Calculated properties

With MS2, we obtain for hexagonal cerium(III) oxide a unit-cell edge length a of 3.854 Å and a unit cell dimension c of 6.023 Å. Experimentally, it has a = 3.9, c = 6.1 Å (hexagonal).
Calculations on brown phase BaNd$_{2}$CuO$_{5}$ with BLYP yield a total (electronic + ionic) dielectric constant of 30.5. In the lab, it shows a static permittivity of 17.6 (ceramic, microwave frequency (GHz)).
With rVV10, we obtain for CdSb (cadmium antimonide) (Pbca) a modulus of elasticity in shear (isotropic) of 16.6 GPa, an isotropic Young's modulus of 43.8 GPa, a polycrystalline Poisson's ratio ν of 0.316, a single-crystal elastic constant C11 of 55.5 GPa, a single-crystal elastic constant C12 of 30.8 GPa and a single-crystal elastic constant C13 of 26.8 GPa.
With AM05, we obtain for Ni2B (I4/mcm) a unit-cell edge length a of 4.917 Å and a unit cell dimension c of 4.200 Å. Measurements on it find a = 4.99 Å.
Calculations on hcp gadolinium (P6$_{3}$/mmc) with vdW-DF2 yield a spin moment at the Gd site of 7.18 Bohr magnetons. Experiment gives it an ordered moment of 6.44 μB (single crystal, for Gd, local 4f moment by spin density integration, below saturation at unstated measurement temperature, excludes conduction electron polarization, polarized neutron diffraction).
With GGA-PBEsol, we obtain for lawrencite (ferrous chloride) a formation energy from the elements of -0.74 eV per atom. Experimentally, FeCl2 (R-3m) has a formation enthalpy of -1.18 eV/atom (298 K).
With HSEsol, we obtain for natrotantite (Na$_{2}$Ta$_{4}$O$_{11}$) a unit-cell edge length a of 6.162 Å and a unit cell dimension c of 36.500 Å. As measured, it has a = 6.198 Å (natrotantite).
Calculations on BaZnF$_{4}$ (barium zinc fluoride) (Cmc2$_{1}$) with vdW-DF-cx yield a formation energy from the elements of -3.18 eV per atom.
Calculations on kesterite-type copper zinc germanium selenide with optB86b-vdW yield a mean atomic volume of 22.1 Å^3/atom. In experiments on Cu2ZnGeSe4 (I-42m), the volume is 21.73 Å³/atom (diffraction).
Calculations on B31 nickel monosilicide with r2SCAN+rVV10 yield a K$_{0}$ of 185 GPa. When NiSi (Pnma) is measured, the bulk modulus is 165 GPa (powder, 300 K, synchrotron X-ray diffraction in a diamond anvil cell).
Calculations on Cs$_{4}$Ge(P$_{2}$Se$_{6}$)$_{2}$ (Pca2$_{1}$) (r2SCAN+rVV10 optimized structure) with HISS yield a theoretical band gap of 2.44 eV. In the lab, Cs4Ge(P2Se6)2 (orthorhombic) shows a band gap of 2.0 eV.
With revPBE+D3, we obtain for AlB2-type chromium diboride (P6/mmm) a formation energy from the elements of -0.43 eV per atom. Experiment gives it a formation enthalpy of -30 kcal/mol, or -0.434 eV/atom (hexagonal).
Calculations on Sc$_{5}$Si$_{3}$ (P6$_{3}$/mcm) with SCAN yield a formation energy from the elements of -0.80 eV per atom. Experimentally, it has a formation enthalpy of -719.1 kJ/mol (solute-solvent drop calorimetry at 1473 K).
With RPBE, we obtain for ZnMn2O4 (I41/amd) (remark: the highest of several in any direction) a LO phonon frequency at Γ of 655 1/cm.
With r2SCAN0, we obtain for GdVO$_{4}$ (gadolinium vanadate) (I4$_{1}$/amd) a formation energy from the elements of -3.29 eV per atom.
Calculations on 1T-vanadium(II) chloride with BLYP (remark: it relaxed far from the starting structure) yield a spin moment at the V site of 2.42 Bohr magnetons.
With PBE0, we obtain for orthorhombic silicon diselenide a formation energy from the elements of -0.54 eV per atom. Experiment gives it a formation enthalpy of -180 kJ/mol (298 K, thermochemical tables).
Calculations on pyrochlore ytterbium titanate with GGA-PBEsol yield a unit-cell edge length a of 9.995 Å. As measured, Yb2Ti2O7 (Fd-3m) has a = 10.034 Å (293 K, diffraction).
With vdW-DF-cx, we obtain for β-Ti3Au (Pm-3n) a unit-cell edge length a of 5.046 Å. As measured, it has a = 5.094 Å (A15).
Calculations on Pb$_{2}$O$_{3}$ (lead sesquioxide) (P2$_{1}$/c) with GGA-PBEsol yield a formation energy from the elements of -1.00 eV per atom. Experiment gives Pb2O3 (P21/c) a formation enthalpy of -491.7 kJ/mol (298 K).
Calculations on B2 HfCo (Pm$\bar{3}$m) with optB86b-vdW yield a unit-cell edge length a of 3.122 Å. As measured, it has a = 3.164 Å (CsCl type).
Calculations on CeSn3 (Pm-3m) with revPBE+D3 (remark: in its own antiferromagnetic order) yield a net spin moment of 0.00 μB per atom.
Calculations on NaBO$_{2}$ (sodium metaborate) (R$\bar{3}$c) with optB88-vdW yield a unit-cell edge length a of 11.927 Å and a unit cell dimension c of 6.339 Å. Experiment gives it a = 11.93, c = 6.46 Å.
With optB88-vdW, we obtain for hcp dysprosium (remark: 4f moments left out) a spin moment at the Dy site of 0.00 Bohr magnetons. In experiments on it, the ordered moment is 9.5 μB (hexagonal, for Dy, neutron diffraction).
With QSGW with the vertex, we obtain for Cs$_{3}$Bi$_{2}$I$_{6}$Cl$_{3}$ (P$\bar{3}$m1) (r2SCAN+rVV10 optimized structure) a theoretical band gap of 3.68 eV. In the lab, it shows an optical gap of 2.07 eV.
Calculations on Ni3V2O8 (Cmce) with B3LYP yield a mean atomic volume of 11.0 Å^3/atom. When it is measured, the volume is 10.70 Å³/atom (299 K, diffraction).
With SCAN, we obtain for strontianite (strontium carbonate) a theoretical smallest direct band-gap energy E$_{g}$,dir of 5.14 eV.
Calculations on zinc-blende copper(I) bromide with revPBE+D3 yield an electronic dielectric constant of 5.89. When it is measured, the electronic permittivity is 4.4 (optical dielectric constant).
Calculations on rhombohedral LaAlO3 (R-3c) with GGA-PBE yield a K$_{0}$ of 180 GPa. When it is measured, the bulk modulus is 177 GPa (rhombohedral perovskite, XRD).
Calculations on rock-salt titanium carbide with PET-MAD (a learned potential that was trained on r2SCAN), at its own relaxed structure and not DFT's yield a formation energy from the elements of -1.00 eV per atom. Experiment gives TiC (Fm-3m) a formation enthalpy of -183.8 kJ/mol (face-centred cubic, 298 K).
Calculations on indium vanadate-III with GGA-PBE yield a unit-cell edge length a of 5.790 Å, a lattice parameter b of 8.702 Å and a unit cell dimension c of 6.741 Å. Experimentally, InVO4 (Cmcm) has a = 5.765, b = 8.542, c = 6.592 Å (diffraction, on the paper's own axes).
With revPBE+D3, we obtain for zinc-blende cadmium telluride an ω$_{TO}$(Γ) of 145 1/cm. In the lab, it shows a zone-centre TO phonon of 141 cm⁻¹ (300 K, neutron scattering).